Formula, Space group, Case, Method, Remark, Result, experiment
RhCuAl2, Fm-3m, "neutral aluminum vacancy, 32-atom cell, from the pure elements", PBEsol, doubtful, defect formation enthalpy ΔHf 1.87 eV, -
MgNbPt2, P4/mmm, "(110) surface, 6.1 Å film", PBEsol, -, electronic density of states near the Fermi level (within about 0.2 eV) 0.543 states/eV per atom, -
Ca5Ir3O12, P-62m, "hafnium incorporated on the calcium sublattice (7-fold site), 1 in 10", r2SCAN, "doubtful: the average over energy may be far from the value at the Fermi level itself, and can even change the other way", electronic density of states near the Fermi level (within about 0.4 eV) 0.459 states/eV per atom, -
fluorite NpO2, -, "tantalum incorporated on the neptunium sublattice, 1 in 8", r2SCAN, -, calculated largest gap near EF 0.685 eV; calculated E_gap (HOMO-LUMO) 0.000 eV, "NpO2 (Fm-3m): band gap = 2.85 eV (film, 295 K, optical absorption)"
CrIrGa2, Fm-3m, -, r2SCAN, -, electronic density of states near the Fermi level (within about 0.2 eV) 0.404 states/eV per atom; average Fermi velocity 3.767 10⁵ m/s; spin polarization near the Fermi level 67.84 %; maximum local spin moment 3.400 μ_B, -
ScMnGe, P4/nmm, "(001) facet, 13.4 Å film", BEEF-vdW, -, electronic density of states near the Fermi level (within about 0.2 eV) 0.520 states/eV per atom; spin polarization near the Fermi level -32.13 %; maximum local spin moment 2.103 μ_B, -
GaAlBi2, I-42d, -, PET-OMat-S (machine-learned potential), -, B0 35 GPa, -
Sr2Pb4TeSe5, C2, -, mBEEF, doubtful: it includes the strain energy of another functional's geometry, ΔE_mix vs. Immm SrPb2Te3 and Immm SrPb2Se3 9.488 meV/atom, -
Nb8Al, Fmmm, "neutral niobium antisite on the aluminum site, 36-atom cell", r2SCAN, -, mean outward displacement of first-shell atoms from the defect site 0.014 angstrom; displacement d_max of the most displaced host atom 0.067 angstrom, -
CoNi7Si2Ge2, Pm, "iron incorporated on the nickel sublattice (next to 1 Co, 1 Ge, 7 Ni and 4 Si), 1 in 14", r²SCAN+rVV10, -, electronic density of states near the Fermi level (within about 0.4 eV) 0.541 states/eV per atom, -
LaCuO3, R-3c, "S substituting for O, 1 in 24", LDA, doubtful: it includes the strain energy of another functional's geometry, substitution energy 3.34 eV, -
WMoAl2N4, P3m1, "carbon incorporated on the nitrogen sublattice (next to 4 Al), 1 in 16", HSE06, -, calculated E_gap (HOMO-LUMO) 0.000 eV, -
SbS2, -, "bismuth incorporated on the sulfur sublattice (next to 1 Sb) in a sheet, 1 in 20", BLYP+D3, doubtful: it includes the strain energy of another functional's geometry, substitution energy 1.80 eV, -
Cd3Zn2Te5, Cm, -, HSE06, -, B0 42 GPa, -
Mn3PtS8, R-3m, "ultrathin sheet, 2 layers", PBEsol+DMFT, -, calculated energy gap 0.84 eV, -
Pt4Ag, C2/m, "(001) surface, 6.0 Å film", TASK, -, electron work function 5.81 eV, -
BaScAuSe3, P21/m, "neutral gold antisite on the scandium site, 24-atom cell", LDA, -, calculated E_gap (HOMO-LUMO) 0.048 eV, -
ZrCoSi, Pnma, "Al substituting for Si, 1 in 8", HSEsol, -, electronic density of states near the Fermi level (within about 0.4 eV) 0.441 states/eV per atom, -
SnP2O6F2, P-3, "ultrathin sheet, 1 layer", HSEsol, -, calculated smallest direct gap 7.024 eV, -
K2Ag2TiSe4, C222, "barium incorporated on the potassium sublattice, 1 in 8", optPBE-vdW, -, net magnetic moment of the simulation cell (spin only) 0.998 μ_B; maximum local spin moment 0.284 μ_B, -
CdAs2, I4122, "Pt substituting for Cd, 1 in 8", PBEsol, -, calculated E_gap (HOMO-LUMO) 0.119 eV, -
Ti6WIr5, Cmmm, "(010) facet, 6.4 Å film", SOGGA, doubtful: it includes the strain energy of another functional's geometry, E_surf 2.48 J m-2, -
wurtzite ZnSe, -, "chromium incorporated on the zinc sublattice, 1 in 18", HSE06, -, net magnetic moment of the simulation cell (spin only) 4 μ_B; maximum local spin moment 3.643 μ_B, -
MgAl2O4, R3m, -, evGW0@r²SCAN, -, calculated energy gap 7.83 eV, -